Calculated properties

We ran SevenNet-0 (machine-learned potential) on Cu2TaNbO6 (R32) and found that its formation energy per atom is -1.93 eV per atom.
We ran PW91 on ordered LiTa0.5Nb0.5O3 (R3) (remark: doubtful: it includes the strain energy of another functional's geometry) and found that its formation energy per atom is -2.70 eV per atom.
We ran DFT-LDA on Rb2SnCl6 (rubidium hexachlorostannate) (Fm-3m) and found that its formation energy per atom is -1.71 eV per atom. In the lab, it shows a formation enthalpy of -1529 kJ/mol, or -1.761 eV/atom (powder, 298 K, solution calorimetry).
We ran SCAN on AgCo2Rh (P3m1) and found that its formation energy per atom is 0.17 eV per atom.
We ran PET-MAD-S 1.6 (machine-learned potential) on YRe2 (P63/mmc) and found that its formation energy per atom is -0.25 eV per atom. As measured, it has a formation enthalpy of -32.45 kcal/mol, or -0.4691 eV/atom (298 K).
We ran WC on Sn2In3CuAg2 (Pm) (remark: doubtful: it includes the strain energy of another functional's geometry) and found that its formation energy per atom is 0.03 eV per atom.
When GaAl2As2Bi (P3m1) is calculated with DFT-LDA, the formation energy per atom is -0.22 eV per atom.
We ran DFT (PBE) on ordered W0.5Mo0.5Te2 (Pm) (remark: doubtful: it includes the strain energy of another functional's geometry) and found that its formation energy per atom is -0.16 eV per atom.
When Pt3NiAl2 (Pmma) is calculated with DFT (PBE), the formation energy per atom is -0.77 eV per atom.
We ran MACE-MPA-0 (machine-learned potential) on Hf3Si3N8 (C2) and found that its formation energy per atom is -1.23 eV per atom.
When Cr3ZnN (Pm-3m) is calculated with PET-OMat-S (machine-learned potential), the formation energy per atom is -0.18 eV per atom.
When SiIn (I-4m2) is calculated with DFT (PBEsol), the formation energy per atom is 0.36 eV per atom.
We ran DFT-LDA on AgCuPtSn (F-43m) (remark: doubtful: it includes the strain energy of another functional's geometry) and found that its formation energy per atom is -0.11 eV per atom.
When rock-salt SrS (Fm-3m) is calculated with DFT (PBE), the formation energy per atom is -2.16 eV per atom. Measurements on it find a formation enthalpy of -472.4 kJ/mol (298 K).
When SbVS4 (P-6m2) (spins ferromagnetic) is calculated with r2SCAN meta-GGA (remark: doubtful: it includes the strain energy of another functional's geometry), the formation energy per atom is -0.38 eV per atom.
When LaYGa2O6 (P4/mmm) is calculated with DFT-LDA (remark: doubtful: it includes the strain energy of another functional's geometry), the formation energy per atom is -2.85 eV per atom.